Computed values

r2SCAN meta-GGA gives rocksalt ThN an atomic volume of 17.3 Å³/atom. Measurements on it find a volume of 17.07 Å³/atom (diffraction).